First-principles data

Within r2SCAN, O₄PtSr₂ (Cmmm, no. 65) is found to have a mean electron effective mass of 1.71 m_e.

Co₄MoTi₅ (P4/mmm, no. 123) was studied in vdW-DF-cx, where its density of states within about 0.2 eV of the Fermi level equals 1.042 states/eV per atom.

KN3 (R-3m) was studied in LDA, where its volume equals 18.1 Å³/atom. Measurements on KN3 (I4/mcm) find a volume of 16.62 Å³/atom (diffraction).

Within AM05, Ta₂TiW₃ (P2/m, no. 10) (remark: doubtful: it includes the strain energy of another functional's geometry) is found to have a formation energy of -0.02 eV/atom.

Within PBEsol, AgSe₂Y (P3m1, no. 156) (remark: without LO-TO splitting) is found to have a highest zone-center phonon frequency of 209 cm-1.

Zr2CuP (Amm2) was studied in r2SCAN, where its formation energy equals -0.94 eV/atom.

LaSb₂SrZn₂ (P3̄m1, no. 164) was studied in HSE06 (remark: doubtful: it includes the strain energy of another functional's geometry), where its formation energy equals -0.78 eV/atom.

HfIrCu4 (F-43m) was studied in PET-OMat-S (machine-learned potential), where its volume equals 13.4 Å³/atom.

MoTa₆W₃ (Amm2, no. 38) was studied in PET-MAD-S 1.6 (machine-learned potential), where its bulk modulus equals 169 GPa.

Within HSE06+D3, O₂Se (Pmc2₁, no. 26) (uniaxially strained by +2% along [010]) is found to have a calculated band gap of 5.21 eV.

HfTaSi2C4 (P3m1) was studied in rMS-RPBEl, where its formation energy equals -0.03 eV/atom.

Cl₆Pb₂V (C2/m, no. 12) was studied in r²SCAN+rVV10, where its volume equals 25.4 Å³/atom.